Simulation summary

With PBEsol, we obtain for VIr2Ni2 in C2/m a cell volume per atom of 12.3 Å³ per atom.
Calculations on dhcp Pd in P63/mmc (-1.6% uniaxial strain along [11-20]) with rMS-RPBEl yield a cell volume per atom of 14.8 Å³ per atom. Measurements on unstrained Pd (Fm-3m) find a volume of 14.75 Å³/atom (diffraction).
Calculations on MoAlB4 in P6/mmm with OFR2 yield a cell volume per atom of 8.6 Å³ per atom.
Calculations on Li2SnSSe2 in Imm2 with r2SCAN yield a cell volume per atom of 24.3 Å³ per atom.
Calculations on Hf2TaSe4Te2 in P3m1 with r²SCAN+D3(BJ)-ATM yield a cell volume per atom of 26.1 Å³ per atom.
With r2SCAN, we obtain for TiRuAgPt in Pmmm a cell volume per atom of 15.0 Å³ per atom.
Calculations on La4AsPCl4 in C2/m with HSE06+D3(BJ) yield a cell volume per atom of 27.7 Å³ per atom.
Calculations on KLuO2 in P63/mmc with LDA yield a cell volume per atom of 14.4 Å³ per atom.
Calculations on ordered Sn0.25Si0.125Ge0.625 in Cm with r2SCAN yield a cell volume per atom of 25.2 Å³ per atom.
Calculations on VMnGa in I4mm with HSE06 yield a cell volume per atom of 12.4 Å³ per atom.
Calculations on Cd5STeSe3 in P1 with Stillinger-Weber (force field) yield a cell volume per atom of 28.3 Å³ per atom.
With HSE06, we obtain for RbKPtC2 in P3m1 a cell volume per atom of 25.5 Å³ per atom.